At the BLYP level, ZrO2 (P42/nmc) (-1.2% biaxial strain in the (110) plane) shows an electron band mass of 0.82 m₀.

At the r2SCAN+rVV10 level, ZnSnF6 (Pm) (-4.5% biaxial strain in the (100) plane) shows a mean atomic volume of 12 Å3/atom. In the lab, unstrained ZnSnF6 (R-3) shows a volume of 13.55 Å³/atom (diffraction).

At the LAK level, a sheet of Al2TeSe (+2% biaxial strain in its plane) (remark: doubtful) shows an electron affinity of 3.5 eV.

At the PBEsol level, cubic SnO (Fm3̄m) shows a compression modulus of 106 GPa. Experiment gives SnO (P4/nmm) a bulk modulus of 35 GPa.

At the PBEsol level, bcc Cs (-3% biaxial strain in the (111) plane) shows a unit-cell parameter a of 5.945 angstrom, a density ρ of 2.106 g/cm³, an average nearest-neighbor distance ⟨dNN⟩ of 5.080 angstrom, a minimum distance from Cs to its nearest neighbors of 5.080 angstrom, a maximum distance from Cs to its first-shell neighbors of 5.348 angstrom and a relative change in the (111) interplanar spacing of 2.815 %. Measurements on unstrained Cs (Im-3m) find a = 6.05 Å (50 K). Measurements on unstrained Cs (bcc, Im-3m) find a density of 1.873 g/cm³ (293 K).

At the PBE+U level, KMnOF3 (Pbam) shows a highest spin magnetic moment among all atomic sites of 3.470 μ_B.

At the PBE level, trigonal Hg₆SSe₄Te (P3m1) shows a density ρ of 7.486 g/cm³, an average nearest-neighbor distance ⟨dNN⟩ of 2.696 angstrom, a unit-cell parameter a of 4.439 angstrom, a lattice parameter c of 21.83 angstrom and a mean distance between the mercury site and the 4 closest atoms of 2.724 angstrom.

According to MACE-MPA-0 (machine-learned potential), trigonal Cu₂OSe (P3m1) has a ΔHf of -0.2 eV atom⁻¹.

At the PBE level, monoclinic In₂GaAlN₄ (Cm) shows a computed electronic band gap of 0.6 eV.

At the PBEsol level, monoclinic TaSi₃C₂Ge₂ (Pm) (at 20 GPa) shows an average DOS within approximately ±0.2 eV of the Fermi level of 0.226 states/eV per atom.

According to PET-OMat-S (machine-learned potential), NbPO5 (P4/nmm) (-3% biaxial strain in the (001) plane) has a mean atomic volume of 13 Å3/atom. When unstrained NbPO5 (P4/n) is measured, the volume is 11.97 Å³/atom (298 K, diffraction).

At the SevenNet-l3i5+D3(BJ) (machine-learned potential) level, rhombohedral Bi₂Te₃ (R3̄m) shows a Hill-averaged shear modulus GH of 16.18 GPa, a Young's modulus (Voigt–Reuss–Hill average) of 42.23 GPa, a stiffness matrix element C11 of 61.03 GPa, a stiffness matrix element C12 of 22.36 GPa, a stiffness matrix element C13 of 28.43 GPa and a stiffness matrix element C33 of 45.16 GPa. When it is measured, the shear modulus is 18 GPa (polycrystal, 300 K, resonant ultrasound), the Young's modulus is 47 GPa (polycrystal, 300 K, resonant ultrasound), the C11 is 68.47 GPa (single crystal, 300 K), the C12 is 21.8 GPa (280 K, ultrasound), the C13 is 27.04 GPa (single crystal, 300 K, sound velocity) and the C33 is 47.7 GPa (280 K, ultrasound).

At the GFN1-xTB (tight binding) level, hcp Ir (P63/mmc) shows a mean atomic volume of 15 Å3/atom. Experiment gives Ir (Fm-3m) a volume of 14.15 Å³/atom (diffraction).

At the GFN1-xTB (tight binding) level, monoclinic Ge₅Sn (P2/m) (-1.2% biaxial strain in the (001) plane) shows a strain energy of 2.842 meV/atom and a mean in-plane stress σ∥ (positive = tensile) of -1.494 GPa.

At the PET-MAD-S 1.6 (machine-learned potential) level, tetragonal LiZnPS₄ (I4̄) shows a lowest zone-centre optic mode frequency (negative when imaginary) of 91.18 cm-1.

According to PBEsol, cubic Ir₃Pd (Pm3̄m) (on the lattice of Ni3Pd) (remark: doubtful) has an average Fermi velocity of 4.949 10⁵ m/s.

According to PW91, monoclinic Y₂ScInN₄ (C2/m) (+1% biaxial strain in the (100) plane) has a computed minimum direct energy gap of 1.488 eV.

According to GW (G0W0@PBE), trigonal Al₄Se₃S (P3m1) has a computed minimum direct energy gap of 3.301 eV.

According to PBEsol, rhombohedral ScAlO₃ (R3c) (-2.4% uniaxial strain along [0001]) has a computed electronic band gap of 4.6 eV.

According to PET-OMat-S (machine-learned potential), tetragonal AgYTe₂ (P4/mmm) (at 1 GPa) has a mean atomic volume of 28 Å3/atom.

According to LDA, trigonal Sn₆C₅Ge (P31m) has an electron band mass of 0.07 m₀.

According to PBE, zinc-blende CdTe has a ΔHf of -0.3 eV atom⁻¹. As measured, CdTe (F-43m) has a formation enthalpy of -0.528 eV/atom (293 K).

According to vdW-DF-cx, orthorhombic SrBaZr₂O₆ (Amm2) (remark: doubtful; without LO-TO splitting) has a highest Γ-point phonon frequency of 763 cm-1.

According to HSE06, a 2D form of PbSe (remark: doubtful) has an ionization energy of 6.9 eV.